Calculated properties

crystal, symmetry, system, theory, remark, electron work function [eV], experiment
beta-tin (110) surface, I41/amd, 4.2 Å thick, PBE, -, 4.38, "Sn (β (white), I41/amd): work function 4.42 eV (photoelectric)"
TaN, P-62m, "(10-10) surface, 16.3 Å film", LDA, -, 4.62, "TaN (phase not stated): work function 4.3 eV (film, approximate, gate metal)"
L10-ordered GaMn (110) surface, -, 9.6 Å thick, PBE+rVV10L, -, 4.62, -
BaSrBi, Imm2, "(010) surface, 10.4 Å film", r2SCAN, -, 2.25, -
Al4NbTi (010) surface, Amm2, 5.9 Å thick, revPBE, -, 3.82, -
CuNiCo (110) surface, I4mm, 8.8 Å thick, r2SCAN, -, 4.59, -
ordered SnS0.25Se1.75, -, "neutral selenium monovacancy (site 7 of 7) in a sheet, 36-atom supercell", PBE, doubtful, 5.06, -
CuAuGe2 (10-10) surface, P-3m1, 6.9 Å thick, PBE, -, 4.27, -
niobium (Nb), Im-3m, "(111) face, 4.8 Å thick", PBEsol, -, 3.78, "work function 4.37 eV (single crystal, (111) face, recommended from several methods)"
WCu, P4/mmm, "(110) surface, 3.7 Å film", PBEsol, -, 4.43, -
TiZrGe2Si2 (100) surface, C2, 8.7 Å thick, PBEsol, -, 4.11, -
TiTaC, -, "(11-20) film, about 9 Å thick", PBEsol, -, 3.46, -
InPt2As (100) surface, Pmn21, 7.4 Å thick, PBE, -, 4.56, -
SnCu2Ag (001) surface, Cmcm, 6.6 Å thick, BLYP, -, 4.08, -
B20 PtAl, P213, "(001) surface, 9.8 Å film", PBE, -, 4.50, -
α-CTa2 (11-20) surface, P-3m1, 6.2 Å thick, PBE, -, 3.61, -
Hf2PtCu, P4/mmm, "(110) surface, 7.0 Å film", optB88-vdW, -, 4.29, -
4H-Au, P63/mmc, "(0001) surface, 4.8 Å film", PBE, -, 5.65, Au (Fm-3m): work function 5.1 eV (photoelectric)
niobium disulfide (NbS2), P42/mnm, "(001) face, 8.2 Å thick", LDA, -, 5.01, -
GaInPt (110) surface, F-43m, 11.1 Å thick, WC, -, 4.46, -
tellurium (Te), P3121, "(0001) face, 10.0 Å thick", HSEsol, -, 4.84, Te (P3121): work function 4.73 eV (thermal work function)
SrIn2P2, P63/mmc, "(11-20) surface, 6.1 Å film", PBEsol, -, 4.00, -
RuCo (11-20) surface, R-3m, 5.2 Å thick, r2SCAN, doubtful, 4.38, -
ZnAgCa2 (010) surface, Amm2, 8.1 Å thick, PBE, -, 2.13, -
eta-Sn4Au (001) surface, Ccce, 13.0 Å thick, optB88-vdW, -, 4.30, -
PtSeTe (11-20) surface, P3m1, 9.8 Å thick, PBE, -, 4.68, -
FeCo (11-20) surface, R-3m, 7.6 Å thick, PBE, -, 4.07, -
ordered Sc0.8In0.2N (100) surface, C2/m, 4.6 Å thick, PBE, -, 3.26, -
niobium diselenide (NbSe2), P63/mmc, "sheet, 1L nanosheet", LDA, -, 5.78, NbSe2 (P63/mmc): work function 5.9 eV
NiAs-type titanium monosulfide (10-10) surface, -, 11.3 Å thick, revPBE, -, 3.84, -
ordered NiGe0.5Si0.5 (100) surface, Pmn21, 5.1 Å thick, PBE, -, 4.53, -
rock-salt HfN, Fm-3m, "(001) surface, 18.2 Å film", rev-vdW-DF2, -, 2.71, HfN (Fm-3m): work function 3.7 eV